DFT results

Calculations on tetragonal LaCo2Ge2 (space group I4/mmm) (at a pressure of 8 GPa) with DFT-LDA yield a calculated band gap of 0.00 eV.
With DFT (PBE), we obtain for tetragonal dysprosium oxytelluride (space group I4/mmm) (under biaxial strain of -0.75% in the (001) plane) a calculated band gap of 0.00 eV.
Calculations on monoclinic ordered Mg0.125Zn0.875O (space group Pm) (uniaxial [010] strain of -0.8%) with HSE06+D4 yield a calculated band gap of 2.65 eV.
Measurements on unstrained SiO2 (quartz, P3121) find a band gap of 9.0 eV (approximate). With DFT (PBE), we obtain for SiO2 (space group P6222) (+1.6% biaxial strain in the (10-10) plane) a calculated band gap of 5.40 eV.
Calculations on half-Heusler ZrCoSb (space group F-43m) with HSEsol yield a calculated band gap of 1.56 eV.
In the lab, CdSe0.8Te0.2 (alloy, P63mc) shows a band gap of 1.56 eV (film, optical absorption). With DFT (PBEsol), we obtain for tetragonal ordered CdSe0.8Te0.2 (space group I-4m2) a calculated band gap of 0.37 eV.
With PBE+D3, we obtain for 2H-CuAlO2 (space group P63/mmc) a calculated band gap of 1.94 eV.
Calculations on orthorhombic La2LuAl3O9 (space group Cmmm) with HSE06@PBE yield a calculated band gap of 5.00 eV.
With GW (G₀W₀@LDA), we obtain for trigonal MoSeTe (space group P-3m1) (remark: doubtful) a calculated band gap of 0.60 eV.
With PBE0, we obtain for rhombohedral CdMnSe2 (space group R3m) (remark: not the ground state) a calculated band gap of 2.05 eV.
In the lab, unstrained HfO2 (phase not stated) shows a band gap of 5.68 eV (approximate value). Calculations on polar orthorhombic hafnium oxide (space group Pca21) (under biaxial strain of -3.6% in the (001) plane) with DFT (PBEsol) yield a calculated band gap of 4.34 eV.
With DFT (PBE), we obtain for trigonal BaSrCaMgSi2O8 (space group P3m1) (uniaxial [0001] strain of +3%) a calculated band gap of 4.56 eV.
Measurements on BaTiO3 (Pm-3m) find a band gap of 3.41 eV (thermal gap from high-temperature equilibrium conductivity (above 600 C), conductivity minimum vs PO2). With B3LYP, we obtain for cubic barium titanate (space group Pm-3m) a calculated band gap of 3.62 eV.
Calculations on Li2VNbO6 (space group R-3) with revTPSS yield a calculated band gap of 1.33 eV.
With DFT (PBE), we obtain for L12 PdFe3 (FM) a calculated band gap of 0.00 eV.
With HSE06@PBE, we obtain for trigonal Mg3CdZn2O6 (space group P3m1) (at a pressure of 5 GPa) a calculated band gap of 3.40 eV.
Calculations on β-Zn2V2O7 (space group C2/m) (+3% biaxial strain in the (010) plane) with DFT (PBEsol) yield a calculated band gap of 2.02 eV.
With SCAN, we obtain for orthorhombic Si3GeSn2 (space group Imm2) a calculated band gap of 0.00 eV.
Experiment gives MoS1.5Se0.5 (alloy, P63/mmc) an optical gap of 1.79 eV (1 layer, photoluminescence). Calculations on trigonal ordered MoS1.5Se0.5 (space group P3m1) (uniaxial [1-100] strain of +2.4%) with HSE06@PBE yield a calculated band gap of 1.14 eV.
As measured, unstrained MgSe (zinc blende, F-43m) has a band gap of 4.05 eV (300 K). Calculations on B1 magnesium selenide (uniaxial [110] strain of +0.75%) with r2SCAN meta-GGA yield a calculated band gap of 2.40 eV.
With HSE06@PBE, we obtain for trigonal GeBi3SbSe7 (space group P3m1) (remark: doubtful: the step to a band edge, which was taken from another method's bands, may not hold here) a calculated band gap of 0.44 eV.
With DFT (PBEsol), we obtain for trigonal Mg3Zn3S5Se (space group P3m1) a calculated band gap of 1.81 eV.
Calculations on Cu3TaSe3S (space group R3m) (+1.5% biaxial strain in the (11-20) plane) with DFT (PBEsol) yield a calculated band gap of 1.56 eV.
With r²SCAN+rVV10, we obtain for monoclinic ordered InSe0.625S0.375 (space group Pm) a calculated band gap of 0.91 eV.